Simulation summary

formula & space group & system & method & volume [A^3/atom] & measured \\
\hline
C15H10O2 & P-1 & - & r2SCAN+D3(BJ)-ATM & 9.4 & volume 9.78 Å³/atom (296 K, diffraction) \\
RbKO6 & C2/m & - & GGA-PBEsol & 16.9 & - \\
orthorhombic Au7 Pt1 Zr1 & Imm2 & - & GGA-PBEsol & 17.2 & - \\
CaIrO3-type Al2O3 & Cmcm & P = 6 GPa & PET-MAD-S 1.6 (machine-learned potential) & 8.0 & Al2O3 (R-3c) at ambient pressure: volume 8.53 Å³/atom (diffraction) \\
hexagonal Au1 Ba1 Mg1 & P-62m & - & GGA-PBEsol & 28.0 & - \\
Co2PdPtFe8 & C2/m & - & MACE-MPA-0 (machine-learned potential) & 12.6 & - \\
cubic Fe2 Np1 & Fd-3m & - & GGA-PBEsol & 13.1 & volume 15.19 Å³/atom (diffraction) \\
monoclinic Ga3 In2 P4 Sb1 & Cm & - & GGA-PBEsol & 23.6 & - \\
cubic Li3 Tl1 & Fm-3m & - & r²SCAN & 18.4 & volume 18.55 Å³/atom (diffraction) \\
tetragonal Ag1 Ni2 Pb1 & P4/mmm & - & MACE-MPA-0 (machine-learned potential) & 15.7 & - \\
triclinic As2 Ca2 O7 & P-1 & - & r²SCAN & 14.5 & - \\
monoclinic Bi4 Ge1 Sn1 Te8 & Cm & +1.5% axial strain in the [010] direction & vdW-DF-C09 & 32.8 & - \\